Computed values

| formula | space group | system | functional | result | measured |
|---|---|---|---|---|---|
| Ta6B4C5 | C2/m | - | DFT (PBEsol) | modulus of rigidity (G) 214 GPa; modulus of elasticity 526 GPa | - |
| monoclinic GaZn2Mg9Se12 | Cm, no. 8 | - | HSEsol | computed band-gap energy 1.25 eV | - |
| orthorhombic AuBaC8 | Pmmm, no. 47 | - | r²SCAN+rVV10 | compression modulus 117 GPa | - |
| cubic Rh2CdS4 | Fd-3m, no. 227 | - | HSE06 hybrid DFT | computed band-gap energy 1.95 eV | - |
| cubic ZnCu2O4 | Fd-3m, no. 227 | - | r2SCAN meta-GGA | modulus of rigidity (G) 70 GPa; modulus of elasticity 186 GPa | - |
| orthorhombic Si7C3O2N4 | Cmc2_1, no. 36 | - | r2SCAN meta-GGA | mass density 3.07 g/cc; energy above the convex hull of competing phases 103 meV/atom; atomisation energy per atom 6.18 eV atom⁻¹ | - |
| rhombohedral Ti5Si(02-21) surface | R32, no. 155 | - | r2SCAN meta-GGA | surface energy 2.13 J m⁻² | - |
| Hg3CdSn4(BO3)8 | R-3 | - | DD-r²SCANH with spin-orbit coupling | computed band-gap energy 5.05 eV | - |
| alpha-CdP2 | - | - | HSE06 hybrid DFT | computed lowest direct bandgap 2.43 eV; computed Eg (with SOC) 2.11 eV | CdP2 (P43212): band gap 2.02 eV (single crystal, 293 K) |
| HfMo2O6 | P21/c | (11-1) surface | r2SCAN meta-GGA | surface energy 1.39 J m⁻² | - |
| hexagonal BeHfGe | P6_3/mmc, no. 194 | - | r2SCAN meta-GGA | enthalpy of formation -0.58 eV atom⁻¹ | - |
| trigonal SnTi5Ag12S18 | P3, no. 143 | Cl dopant on a S site | r²SCAN+rVV10, against HSE06's band edges | dopant donor ionization energy EC − ED 0.46 eV; deepest defect transition level, from the nearer of the VBM and CBM 0.46 eV | - |
| orthorhombic Y6KSi7 | Cmcm, no. 63 | - | r2SCAN meta-GGA | computed band-gap energy 0.00 eV | - |
| Mg4InTe30O65 | R-3 | - | r2SCAN meta-GGA | enthalpy of formation -1.24 eV atom⁻¹ | - |
| rhombohedral Sr6NaO6F | R-3, no. 148 | F antisite on the O site | the study of a defect (r²SCAN, against HSE06's band edges) | E_form (mid-gap Fermi level, growth conditions favoring the defect) -0.76 eV | - |
| triclinic La16O25(-3 1 1) surface | P1, no. 1 | - | r2SCAN meta-GGA | surface energy 0.72 J m⁻² | - |